At the vdW-DF-C09 level, BaAgAl2 (space group R-3m, #166) shows a formation energy of -0.2 eV/atom. At the DFT (PBEsol) level, Na5CuO2Te (space group P4/mmm, #123) shows a volume of 20 Å³/atom. According to OFR2, LaZn3Al (space group I4mm) (at 8 GPa) has a density of states within about 0.2 eV of the Fermi level of 0.412 states/eV per atom. At the LDA+U level, KUF6 (space group R-3, #148) (remark: doubtful) shows an elastic constant C44 of 5.90 GPa, a Poisson's ratio (Hill average) of 0.293, a longitudinal speed of sound in a polycrystal of 2.749 km/s, a transverse speed of sound in a polycrystal of 1.486 km/s and an elastic Debye temperature of 203.2 K. At the MACE-MPA-0 (machine-learned potential) level, TiSn2Te6 (space group R-3, #148) (remark: doubtful: it includes the strain energy of another functional's geometry) shows a formation energy of -0.3 eV/atom. According to B1WC, BaSrGeS4 (space group P2_1/m, #11) has a calculated band gap of 3.6 eV. According to PET-OMAD-S (machine-learned potential), SrWAs3 (space group C2/m) (remark: without LO-TO splitting) has a highest zone-center phonon of 290 cm-1. According to rev-vdW-DF2, body-centered cubic niobium (uniaxial [001] strain of -3%) has a volume of 18 Å³/atom. Measurements on unstrained Nb (Im-3m) find a volume of 18.56 Å³/atom (diffraction).